## InGa3AsSb3 (R3m, no. 160), ε_biax = -4.5% in the (0001) plane, all other strains zero
HSE results
calculated energy band gap: 0.00 eV

## InGaS3 (Cmc21), -3% uniaxial strain along [100], other dimensions held
HSE06+D3(BJ) results
calculated energy band gap: 2.99 eV
observed: unstrained InGaS3 (P61): band gap = 2.73 eV (imaging spectroscopic ellipsometry)

## Ir2CuZn (P4mm, no. 99)
r2SCAN+rVV10+SOC results
calculated energy band gap: 0.00 eV

## VSSe (P3m1), on the lattice of HfSSe
HSE06+D3(BJ) results
calculated energy band gap: 0.00 eV

## KTlPdClBr3 (Pm)
RS-DDH results
calculated energy band gap: 3.58 eV

## CuAgBi2O4 (C2/m)
HSE results
calculated energy band gap: 2.38 eV

## Nb5C2N3 (P-6m2)
r²SCAN results
calculated energy band gap: 0.00 eV

## Zr3CoNi2Zn3 (P-62m)
optB86b-vdW results
calculated energy band gap: 0.00 eV

## VRuCoSi3 (R3m, no. 160)
HSE results
calculated energy band gap: 0.00 eV

## Ir2CuZn4 (Cmmm, no. 65), in the Ir2AuZn4 lattice
WC results
calculated energy band gap: 0.00 eV

## ZrPtSTe3 (Pm, no. 6)
r²SCAN results
calculated energy band gap: 0.00 eV

## RbNa2SbSeS3 (Cm, no. 8), in the CsNa2SbSeS3 lattice
GW (G0W0 from r2SCAN) results
calculated energy band gap: 4.05 eV

## NaAg4Br5 (I4/mmm, no. 139), (001) in-plane biaxial strain of +0.8%
MGGAC results
calculated energy band gap: 2.03 eV

## In3GaAlN5 (R3m, no. 160), (10-10) in-plane biaxial strain of +3%
HSE results
calculated energy band gap: 0.95 eV

## MnAu5 (Cmmm, no. 65)
DFT-LDA results
calculated energy band gap: 0.00 eV

## Y2CF2 (P-3m1, no. 164)
PBE0 results
calculated energy band gap: 2.65 eV

## HfZrTa2N4 (Pmm2)
HSE results
calculated energy band gap: 0.00 eV

## dolomite (CaMgC2O6), +1.5% [0001] uniaxial strain, lateral dimensions fixed
DD-RSH-CAM results
calculated energy band gap: 10.15 eV

## ordered Mo0.25W0.75 (Immm, no. 71), (010) in-plane biaxial strain of +2%
optB88-vdW results
calculated energy band gap: 0.00 eV

## CdMg4S4Se (R3m, no. 160)
HSE results
calculated energy band gap: 2.64 eV

## GaAl2NP2 (Imm2), at 4.5 GPa
r2SCAN0 results
calculated energy band gap: 2.23 eV

## W2V2Si3Ge (Pm)
HISS results
calculated energy band gap: 0.00 eV

## ordered Sc0.75In0.25N (I4/mmm, no. 139), -1% [001] uniaxial strain
r2SCAN0 results
calculated energy band gap: 2.61 eV

## Ga2PAs (P3m1), +1% biaxial strain in the (0001) plane, other dimensions held
vdW-DF2 results
calculated energy band gap: 0.00 eV
observed: unstrained Ga2PAs (alloy, F-43m): band gap = 2.0 eV (300 K)